Calculated properties

- hexagonal Ba2AgAuAs2 (barium silver gold arsenide) (No. 187): r2SCAN+SOC mean atomic volume 27.6 Å³ per atom
- TaGeSi (P4/mmm): r²SCAN mean atomic volume 15.3 Å³ per atom
- cubic intermetallic ScHfRuCo (No. 216): SOGGA mean atomic volume 15.4 Å³ per atom
- rhombohedral Hf3Te2Se (No. 155): r2SCAN+SOC mean atomic volume 22.1 Å³ per atom
- tetragonal intermetallic RuPt2Zn (No. 119): MS2 mean atomic volume 14.1 Å³ per atom
- hexagonal MoNbS2Se2 (No. 187): HSE06+D3(BJ) mean atomic volume 18.4 Å³ per atom
- cubic intermetallic TiNbVW (No. 216), biaxially strained by +0.75% in the (001) plane: PET-OMAD-S (machine-learned potential) mean atomic volume 15.6 Å³ per atom
- rhombohedral InAl4P4N (No. 160): r²SCAN mean atomic volume 19.4 Å³ per atom
- tetragonal V4ReCu3As4 (vanadium rhenium copper arsenide) (No. 107): HSEsol mean atomic volume 13.9 Å³ per atom
- monoclinic intermetallic Ba2Ca4Sr3Mg3 (No. 12): SG4 mean atomic volume 41.7 Å³ per atom
- rhombohedral Zr5SiN8 (No. 166): PBE0 mean atomic volume 12.6 Å³ per atom
- Cu4SiGeTe6 (Cm): PET-OMat-S (machine-learned potential) mean atomic volume 27.1 Å³ per atom
- tetragonal Mg2SnSe4 (magnesium tin selenide) (No. 121): r²SCAN mean atomic volume 29.0 Å³ per atom
- tetragonal Cu3MoAs2 (copper molybdenum arsenide) (No. 115): HSE06 mean atomic volume 14.8 Å³ per atom
- MgSe (Cmc21): PET-OMAD-S (machine-learned potential) mean atomic volume 26.1 Å³ per atom
- orthorhombic TaVN2 (tantalum vanadium nitride) (No. 25): HSE06 mean atomic volume 9.6 Å³ per atom
- monoclinic HfZrTa2Si2 (hafnium zirconium tantalum silicide) (No. 8): HSE03 mean atomic volume 17.3 Å³ per atom
- tetragonal intermetallic Zr3Sc3Ru2Pd4 (No. 139): MACE-MPA-0 (machine-learned potential) mean atomic volume 18.1 Å³ per atom
- Ba2TeSe2S (P1): MACE-MPA-0 (machine-learned potential) mean atomic volume 35.7 Å³ per atom
- trigonal KAgPbF6 (potassium silver lead fluoride) (No. 149): AM05 mean atomic volume 19.7 Å³ per atom
- tetragonal intermetallic VPt (No. 123), under uniaxial strain of -2% in the [001] direction: PBEsol mean atomic volume 13.7 Å³ per atom [experimental value: unstrained VPt (P4/mmm): volume = 14.08 Å³/atom (diffraction)]
- trigonal BaBeAsH (No. 156): PET-OMAD-S (machine-learned potential) mean atomic volume 17.9 Å³ per atom
- trigonal Mg5ZnO6 (magnesium zinc oxide) (No. 164), under an applied pressure of 10 GPa: r²SCAN mean atomic volume 8.9 Å³ per atom
- monoclinic Ca4LaYSe6 (calcium lanthanum yttrium selenide) (No. 12): HSE06 mean atomic volume 25.9 Å³ per atom
- cubic Nb (No. 229), biaxially strained by -1% in the (001) plane: PBEsol mean atomic volume 17.3 Å³ per atom [experimental value: unstrained Nb (Im-3m): volume = 17.98 Å³/atom (diffraction)]
- beta-cristobalite AlPO4 (No. 216): PET-OMAD-S (machine-learned potential) mean atomic volume 17.8 Å³ per atom [experimental value: AlPO4 (P3121): volume = 12.86 Å³/atom (diffraction)]
- moganite (SiO2): TM mean atomic volume 12.0 Å³ per atom [experimental value: volume = 12.67 Å³/atom (298 K, diffraction)]
- rhombohedral intermetallic NbAu3 (No. 166): PET-OMat-S (machine-learned potential) mean atomic volume 18.3 Å³ per atom
- monoclinic Rb2HfF4Cl2 (No. 12): TM mean atomic volume 20.9 Å³ per atom
- FrFeF6 (R-3): PBEsol mean atomic volume 17.7 Å³ per atom
- Y3GeSe2 (C2/m): HSE06 mean atomic volume 24.4 Å³ per atom
- cubic BaLaAl2O6 (barium lanthanum aluminum oxide) (No. 225): HSE06 mean atomic volume 11.3 Å³ per atom